Sc3AsS [Pnma] by r²SCAN (remark: the magnetic order is undecided) → net spin moment 0.09 Bohr magnetons per atom
Ca2Pd3Ge [R-3m] by r²SCAN+rVV10 → average volume per atom 18.4 Å³/atom
Nb4GaB [P4/mcc], (110) surface by r²SCAN → surface energy γ 2.63 J/m^2
NaTbSe4 [P4/nbm] by r²SCAN → ρ_calc 5.67 g cm⁻³, E_compound − E_competing phases 39 meV per atom
Mn4Fe3Al2 [P-1], (100) facet by r²SCAN → surface energy γ 2.00 J/m^2
tetragonal PbTiO3 [P4mm] by derived from a search for surface states (r²SCAN) (remark: may differ on a face or cut of like energy) → surface-to-bulk band gap ratio (semilocal DFT) 100 %
Ta5Mo4Mn [P4/mmm] by r²SCAN → K_0 243 GPa
SrPr4Sn15 [P4/mmm], oxygen interstitial defect by r²SCAN (remark: 4f moments left out) → partial atomic volume of a single added O atom 29.8 Å³, Δμ_tot of the cell upon incorporation of a single O atom 0.00 μB
Hf7RuO16 [R-3m] by r²SCAN0 → net spin moment 0.08 Bohr magnetons per atom
Rh2Ga [Pnma] by r²SCAN → K_0 226 GPa
Rb2In7Bi [P4mm], elements: metals by r²SCAN+rVV10 → lowest antisite pair formation energy 0.07 eV
IrZn15 [P-6m2], carbon interstitial defect by r²SCAN → partial atomic volume of a single added C atom 12.9 Å³, Δμ_tot of the cell upon incorporation of a single C atom 0.00 μB
Ti3AlO [Pm-3m] by r²SCAN (remark: the magnetic order is undecided) → net spin moment 0.28 Bohr magnetons per atom
Bi13O20 [I23] by r²SCAN (remark: the magnetic order is undecided) → maximum magnetic moment on an individual atom 0.19 μB, magnetisation μ_0M 0.02 T, FM stabilisation energy against the most favourable competing order 0.0 meV per magnetic atom
Co4Ga13 [C2/m], (001) facet, ISPIN = 1 by r²SCAN → surface energy γ 0.79 J/m^2
Hg2CdZnS4 [I-42m] by derived from a search for surface states (r²SCAN) → surface-to-bulk band gap ratio (semilocal DFT) 100 %
Zr3As [P42/n] by r²SCAN → elongation of the crystal's equilibrium form 1, flatness of the minimum-surface-energy crystal shape 1.01, Wulff area fraction of the main facet family 17 %, Wulff-shape surface energy Σγ_hkl A_hkl/ΣA_hkl 1.76 J/m^2, 5 nm particle formation energy -0.552 eV atom⁻¹, sphericity (Wulff construction) 0.97
orthorhombic CuSe by r²SCAN → ρ_calc 6.03 g cm⁻³, E_compound − E_competing phases 18 meV per atom, cohesion energy 3.40 eV atom⁻¹, N(E_F) 0.30 per eV per atom; vs expt.: CuSe (P63/mmc): cohesive energy 603 kJ/mol (heats of formation); CuSe (klockmannite, P63/mmc): density 6.122 g/cm³ (298 K, X-ray density)
In8Cr(PF6)7F6 [P1] by r²SCAN → formation energy from the elements -2.61 eV atom⁻¹
Cu2ZnGeSe2S2 [Pmn21] by HSE06+D3 → formation energy from the elements -0.51 eV atom⁻¹
GdMgIn [P-62m], (21-31) facet by r²SCAN → surface energy γ 1.09 J/m^2
ZnGaAsS [R3m], (11-20) facet by r²SCAN → ionization potential 5.53 eV
boron carbide (B13C2) by r²SCAN → formation energy from the elements -0.09 eV atom⁻¹
In4Se3 [Pnnm] by r²SCAN → average volume per atom 28.6 Å³/atom
Bi2IrO6 [P42/mnm] by r²SCAN → flatness of the minimum-surface-energy crystal shape 1, Wulff area fraction of the main facet family 51 %, Wulff-shape surface energy Σγ_hkl A_hkl/ΣA_hkl 0.51 J/m^2
Sc3Bi2Se [P63/mmc] by r²SCAN+rVV10 → K_0 70 GPa
2H-TaS2 by r²SCAN+D4 → formation energy from the elements -1.22 eV atom⁻¹; vs expt.: formation enthalpy -354 kJ/mol (powder, Kubaschewski's thermochemical tables)
ordered CdTe0.2Se0.8 [I-4m2] by r²SCAN → calculated min. direct gap 0.89 eV; vs expt.: CdTe0.2Se0.8 (alloy, P63mc): band gap 1.56 eV (film, optical absorption)
Ca3MgO4 [Cmmm], (201) surface by r²SCAN → surface energy γ 0.75 J/m^2
Sr3Ga4O9 [P-1], sodium interstitial defect by a hydrogen-like model (on r²SCAN's band mass) (remark: a hydrogen-like estimate) → position of the defect's donor level below E_CBM 0.06 eV, deepest defect level measured from the nearest band edge 0.06 eV
MgZrO3 [R3c], (11-20) surface, another cut by r²SCAN → surface energy γ 1.70 J/m^2
Ca2Ir2Al [C2/c], (11-1) facet by PET-MAD, on structures that it relaxed and DFT didn't (remark: on (11−1)) → H2 dissociation barrier starting from the gas-phase molecule, with energies and relaxed structures from a machine-learned interatomic potential 0.00 eV